| compound | space group | method | remark | result | observed |
|---|---|---|---|---|---|
| Sn₄S₇Se | P3m1 | PET-MAD-S 1.6+D3(BJ) (machine-learned potential) | - | volume per atom 23.3 Å³ per atom | - |
| GaN | - | DFT (LDA) | without LO-TO splitting | highest optical phonon frequency at Γ 720 cm^-1 | highest zone-centre phonon = 692 cm⁻¹ (300 K, inelastic x-ray scattering) |